Sn2PbBaO6 (space group Pmm2) / PBE0@PBE / calculated band gap 3.3 eV
CrKSi3O8 (space group P-1) / PBE+U / volume 13 Å³ per atom
Co2Ir (space group C2/c), (001) biaxial strain, ε = -1.5% / DFT-PBE / lattice constant a 7.647 Å / lattice constant b 4.446 Å / lattice constant c 4.926 Å / density 14.39 g/cm³ / mean distance to the nearest neighbour 2.534 Å / shortest distance from Co to its first shell of neighbours 2.533 Å
CuAu-ordered AgInSe2 (space group P-4m2) / SevenNet-l3i5 (machine-learned potential) / lowest optical phonon at the zone centre (negative if imaginary) 36.92 cm⁻¹
HfZrN2 (space group P4/mmm), at 6 GPa / DFT-PBEsol (remark: without LO-TO splitting) / top optical phonon 546 cm⁻¹
ZrO2 (space group P42/nmc) / DFT-r2SCAN (remark: without LO-TO splitting) / top optical phonon 647 cm⁻¹ [experiment: highest zone-centre phonon 648 cm⁻¹ (tetragonal, powder, Raman spectroscopy)]
NiAs-type nickel(II) telluride / DFT-PBE / density of states at the Fermi level 0.577 states/eV per atom / mean Fermi velocity 5.072 10⁵ m/s
K2BrI (space group P4/mmm), strained +6.75% in shear between [100] and [001] / HSE06@PBE / calculated band gap 4.0 eV